Within PET-OMat-S (machine-learned potential), L12 Rh3Nb is found to have a volume per atom of 14.8 A^3/atom. Experiment gives it a volume of 14.43 Å³/atom (diffraction).
The (110) surface plane of RhNb3 [Fm-3m] (d_slab = 6.8 Å) was studied in hybrid DFT (HSE06) (remark: doubtful: it includes the strain energy of another functional's geometry), where its E_surf equals 2.58 J m-2.
The (11-20) surface plane of Y2SSeH2 [P-3m1] (d_slab = 7.5 Å) was studied in DFT (r2SCAN), where its E_surf equals 1.06 J m-2.
A two-dimensional structure of CdI2-type cobalt dibromide (number of layers: 2) was studied in mTASK, where its valence band maximum below the vacuum level equals 6.63 eV.
Within DFT (r2SCAN), Cu2Pd7 [C2/m] is found to have an a-axis lattice constant of 11.57 angstrom, a length of lattice vector b of 3.843 angstrom, a cell length c of 6.065 angstrom, a mass density of 11.31 g cm⁻³, an average nearest-neighbor distance of 2.658 angstrom and a lattice angle β of the conventional cell of 108.4 deg.
Within r²SCAN+rVV10, Pb substituting for In (site 4 of 6) in In6PAs4Sb [P3m1] (1 in 18) (remark: doubtful) is found to have a substitution energy of 1.25 eV.
The (100) surface plane of AuRbS2 [P4/mbm] (d_slab = 15.3 Å) was studied in DFT (r2SCAN), where its E_surf equals 0.22 J m-2.
Sr2CuGe2O7 [P-421m] was studied in DFT (r2SCAN), where its a-axis lattice constant equals 8.296 angstrom, its cell length c equals 5.208 angstrom, its mass density equals 4.597 g cm⁻³, its average nearest-neighbor distance equals 1.899 angstrom and its shortest interatomic distance equals 1.723 angstrom.
Within DFT (r2SCAN), a neutral missing zinc atom (VZn) (site 1 of 2) in Zn4CuHf5 [P4/mmm] (periodic cell with 40 atoms) is found to have a mean outward displacement of first-shell atoms from the defect site of -0.077 angstrom and a maximum atomic displacement in the host lattice of 0.086 angstrom.
Within DFT (LDA), a neutral missing zirconium atom (VZr) in PtSnZrS6 [Cm] (periodic cell with 36 atoms) is found to have a theoretical largest energy gap near the Fermi level of 0.884 eV and a theoretical electronic gap between occupied and empty levels of 0.071 eV.
A neutral missing calcium atom (VCa) in Mo2CaO4 [Cmcm] (periodic cell with 42 atoms) was studied in PBEsol+DMFT, where its maximum long-time d-shell magnetic moment in the paramagnetic phase equals 0.844 μB and its largest instantaneous d-electron local moment equals 1.862 μB.
Within DFT (PBEsol), MgPb4Se3S2 [P1] (remark: doubtful) is found to have an electron band mass of 0.20 m₀.